First-principles data

[MACE-MPA-0 (machine-learned potential)] ThSi2-type yttrium disilicide (space group I4_1/amd), gadolinium dopant on an yttrium site, substitution level 1/10: substitution energy = -0.14 eV
[DFT-HSE06] ilmenite-type ZnSnO3 (space group R-3), Ti substituting for Sn, 1 in 8: calculated widest gap near the Fermi level = 3.687 eV, calculated gap between filled and empty levels = 3.687 eV [experiment: undoped ZnSnO3 (R-3): band gap 3.7 eV (powder, optical absorption)]
[DFT-r2SCAN] Al3Ni5 (space group Cmmm), zinc dopant on a nickel site (next to 4 Al and 8 Ni), substitution level 1/20: lattice constant a = 6.516 Å, lattice constant b = 7.454 Å, lattice constant c = 3.768 Å, mean distance from the doped site to its 12 nearest neighbours = 2.557 Å, change in volume per atom = 0.890 %
[DFT-PBEsol] Al3Ru5Ti2 (space group P2/m): bulk modulus = 226 GPa
[optB86b-vdW] PtIrCaSi2(100) slab (space group P4/nmm), film 8.2 angstroms in thickness: density of states within about 0.2 eV of the Fermi level = 0.543 states/eV per atom
[DFT-HSE06] GaZnTiZr (space group I-4m2): density of states within about 0.4 eV of the Fermi level = 0.602 states/eV per atom
[DFT-HSE06] Al3CuIr2Ru2(11-20) slab (space group R-3m), film 8.4 angstroms in thickness: density of states within about 0.2 eV of the Fermi level = 0.492 states/eV per atom
[DD-r²SCANH] CdBa2TeO6 (space group R-3), neutral cadmium-on-barium antisite defect, 30-atom simulation cell: calculated widest gap near the Fermi level = 3.829 eV, calculated gap between filled and empty levels = 3.829 eV [experiment: undoped CdBa2TeO6 (I4/m): band gap 3.3 eV (powder, diffuse reflectance)]
[DFT-PBEsol] SnCdNa2O4 (space group P2/m), nitrogen dopant on an oxygen site (next to 1 Cd, 3 Na and 2 Sn), substitution level 1/16: net spin moment of the cell = 1 μB, largest spin moment on one atom = 0.491 μB
[HSEsol] NbFeLaBaO6 (space group I-4), sulfur dopant on an oxygen site (6-fold site), substitution level 1/24: net spin moment of the cell = 16 μB, largest spin moment on one atom = 3.590 μB
[DFT-r2SCAN] AgV2O6 (space group P-1), neutral vanadium-on-silver antisite defect, 36-atom simulation cell: net spin moment of the cell = 0.000 μB, largest spin moment on one atom = 0.000 μB
[rVV10] ordered PtSe1.8Te0.2 (space group P1), neutral platinum vacancy defect (site 2 of 5), 30-atom simulation cell: density of states within about 0.4 eV of the Fermi level = 0.396 states/eV per atom
[HISS] IrRuLaAs2 (space group I-4m2): density of states within about 0.4 eV of the Fermi level = 0.317 states/eV per atom
[DFT-r2SCAN] CuSrO2 (space group Cmcm), tungsten dopant on a copper site, with 12.5% tungsten: lattice constant a = 3.623 Å, lattice constant b = 16.11 Å, lattice constant c = 4.052 Å, mean distance from the doped site to its 4 nearest neighbours = 1.875 Å, change in volume per atom = 3.723 %
[r²SCAN+SOC] La4GeP2 (space group Cmcm): density of states within about 0.4 eV of the Fermi level = 0.653 states/eV per atom
[DFT-HSE06] AuNi3Sb8 (space group R-3), neutral antimony-on-nickel antisite defect, 48-atom supercell, referenced to the pure elements (remark: doubtful: it includes the strain energy of another functional's geometry): formation energy = 1.63 eV
[DFT-PBEsol] Ag6PtNi3Y6 (space group P-6): formation energy = -0.45 eV/atom
[HSE12s] Al2Ga3As4Sb(010) slab (space group Cm), film 4.1 angstroms in thickness: calculated smallest direct gap = 2.367 eV
[rVV10] SnGe7Se7Te (space group Pm), neutral germanium-on-selenium antisite defect (site 2 of 7), 32-atom simulation cell: mean outward shift of the defect site's first shell of neighbours = 0.048 Å, largest shift of a host atom = 0.233 Å
[SCAN+rVV10] Ga4PAsSb2 (space group R3m), neutral arsenic-on-gallium antisite defect (next to 3 P and 1 Sb), 32-atom simulation cell: density of states within about 0.4 eV of the Fermi level = 0.069 states/eV per atom
[TASK] silicon carbide (SiC), phosphorus dopant on a silicon site in a sheet, with 4.17% phosphorus: electron affinity = 2.12 eV
[SevenNet-0 (machine-learned potential)] RhTi2C (space group R-3m): lowest optical phonon at the zone centre (negative if imaginary) = 96.65 cm⁻¹
[optB88-vdW] AlZr2Si2(010) slab (space group C2/c), film 5.2 angstroms in thickness (remark: doubtful: it includes the strain energy of another functional's geometry): surface energy = 1.84 J/m2
[DFT-r2SCAN] Pt3Mo(100) slab (space group I4/mmm), film 3.9 angstroms in thickness: surface energy = 2.34 J/m2
[DFT-HSE06] CdBe4Te5(100) slab (space group I-4m2), film 6.1 angstroms in thickness: surface energy = 0.39 J/m2
[DFT-HSE06] Cd4MgS3Se2 (space group P1), neutral selenium-on-sulfur antisite defect (next to 1 Cd and 3 Mg), 30-atom supercell, referenced to the pure elements (remark: doubtful: it includes the strain energy of another functional's geometry): formation energy = 0.16 eV
[DFT (LDA)] LaYSeS (space group R3m), (11-20) surface, 12.1 Å film: density of states within about 0.2 eV of the Fermi level = 0.464 states/eV per atom
[PBEsol+DMFT] NiSi (space group Pmmn), Co substituting for Si, 25% Co: largest lasting moment of a d shell in the paramagnet = 0.330 μB, largest instantaneous moment of a d shell = 1.427 μB
[DFT-r2SCAN] CrPt5, (010) film, about 12 Å thick, with Ir for the outermost Pt (remark: doubtful): work function = 5.51 eV
[LAK] Al7Au (space group Fm-3m), neutral carbon interstitial, 64-atom cell, Au-rich growth conditions (remark: doubtful: it includes the strain energy of another functional's geometry): formation energy = 1.24 eV
[DFT-HSE06] Si3C (space group P-6m2), O substituting for C, 1 in 8: density of states within about 0.4 eV of the Fermi level = 0.062 states/eV per atom
[DFT-PBEsol] MoSi2-type AlAu2(100) slab, film 6.7 angstroms in thickness: density of states within about 0.2 eV of the Fermi level = 0.400 states/eV per atom